Computed values

## antifluorite rubidium oxide
the RPA on a second structure type (on r2SCAN's orbitals) results
relative energy of the rutile phase in the random-phase approximation: 73 meV per atom
abs(E_RPA − E_RPA(rutile-type)): 73 meV per atom

## La2STe2 (space group Pnma, No. 62)
G0W0@r2SCAN, before the exciton results
calculated E_g (G0W0, no excitonic correction): 0.95 eV

## ikunolite (Bi4S3) (space group R-3m)
r2SCAN+D4 results
net spin moment: 0.00 μB/atom

## Ca3P4 (space group Fdd2, No. 43)
diffusion Monte Carlo on cohesion (with LDA's fixed nodes, against r2SCAN+rVV10) results
DMC correction to the cohesive energy: -0.41 eV/atom

## A15 Ti3Hg (space group Pm-3n), (111) surface
r²SCAN results
surface energy per unit area: 2.02 J m-2

## Mn3Nb6O11 (space group P-3m1), (01-11) surface
r²SCAN results
remark: may be polar
surface energy per unit area: 1.51 J m-2

## CaGd2O4 (space group Fd-3m, No. 227)
r²SCAN results
shear modulus G: 46 GPa
elastic modulus: 122 GPa

## orthorhombic copper germanide
r²SCAN results
ρ: 8.84 g/cm^3
energy above the convex hull of competing phases: 15 meV per atom
cohesive energy: 3.88 eV/atom
DOS at E_F: 0.26 per eV per atom

## Cu2I4Mn (space group I-42m, No. 121)
r²SCAN results
ρ: 5.08 g/cm^3
energy above the convex hull of competing phases: 26 meV per atom
cohesive energy: 2.74 eV/atom

## Li2Se3Si (space group Cmc21, No. 36)
derived from diffusion Monte Carlo on cohesion (with LDA's fixed nodes) and from the RPA on formation and cohesion (on r2SCAN's orbitals) results
amount by which the random phase approximation underestimates the cohesive energy: 0.23 eV/atom

## Rb3STe2 (space group P-62m, No. 189)
r2SCAN+rVV10 results
shear modulus G: 7 GPa
elastic modulus: 18 GPa

## Ga3Hf2Ni (space group Cm, No. 8)
r²SCAN results
net spin moment: 0.00 μB/atom

## As3SbTe6 (space group Cm, No. 8)
r2SCAN+rVV10 results
ΔH_f: -0.03 eV/atom

## H4Li2Mg (space group Cmmm, No. 65)
r²SCAN results
bulk modulus K: 29 GPa

## Gd2Ru2O7 (space group Fd-3m)
r²SCAN results
calculated VBM–CBM gap: 0.13 eV

## NiAs-type TiSb (space group P63/mmc)
r²SCAN results
V/N: 22.1 A^3/atom
lab value: volume 22.91 Å³/atom (diffraction)

## CdTlY (space group P63mc, No. 186)
r²SCAN results
ΔH_f: -0.42 eV/atom

## molybdenum monocarbide (space group F-43m, No. 216)
r²SCAN results
bulk modulus K: 235 GPa

## PbPr2Se8Si2 (space group Cc, No. 9)
GW (G0W0@HSE06) results
remark: 4f levels left out
calculated VBM–CBM gap: 3.13 eV

## HgMg4S5 (space group I4/m, No. 87)
HSE06 results
calculated min. direct gap: 2.11 eV
calculated E_g (with SOC): 1.44 eV

## Co8Fe (space group I4/mmm, No. 139)
r²SCAN results
maximum local magnetic moment: 2.98 Bohr magnetons
μ_0M_s: 2.13 T
absolute spin polarisation at the Fermi level: 69 %
energy advantage of parallel spin alignment over the best alternative arrangement: 105 meV per magnetic atom

## F2O2Sr2 (space group C2/m, No. 12)
r2SCAN+rVV10 results
V/N: 15.3 A^3/atom

## CCo3In (space group Pm-3m, No. 221)
r²SCAN results
bulk modulus K: 207 GPa

## MgMoSc (space group P4/nmm, No. 129), (001) surface
r²SCAN results
work function Φ: 3.22 eV